Experiment gives Cs2SiF6 (Fm-3m) a = 8.89 Å (K2PtCl6 type (J1_1)). When cubic Cs2SiF6 (Fm-3m, #225) is calculated with GGA-PBEsol, the cell length a is 8.851 Å, the calculated density is 3.907 g/cm3, the mean nearest-neighbour (NN) spacing is 2.033 Å, the minimum first-shell distance around F is 1.708 Å and the first-shell F bond distance (max.) is 1.708 Å.
When rhombohedral Ti3Nb2N5 (R-3m, #166) ((10-10) in-plane biaxial strain of -1.2%) is calculated with GGA-PBE, the cell length a is 3.053 Å, the c-axis length is 37.30 Å, the calculated density is 6.681 g/cm3, the mean nearest-neighbour (NN) spacing is 2.134 Å, the minimum first-shell distance around Nb is 2.184 Å and the first-shell Nb bond distance (max.) is 2.197 Å.
When trigonal WMo3Se2Te6 (P3m1, #156) ((0001) in-plane biaxial strain of +4.5%) is calculated with rev-vdW-DF2, the cell length a is 3.633 Å, the c-axis length is 26.94 Å, the calculated density is 7.524 g/cm3, the mean nearest-neighbour (NN) spacing is 2.706 Å, the minimum first-shell distance around Mo is 2.607 Å and the first-shell Mo bond distance (max.) is 2.762 Å.
Measurements on Nd3CoGaSe7 (P63) find a = 10.23 Å (powder XRD). We ran GGA-PBE on Nd3CoGaSe7 (P63) and found that its cell length a is 10.21 Å and its c-axis length is 6.592 Å.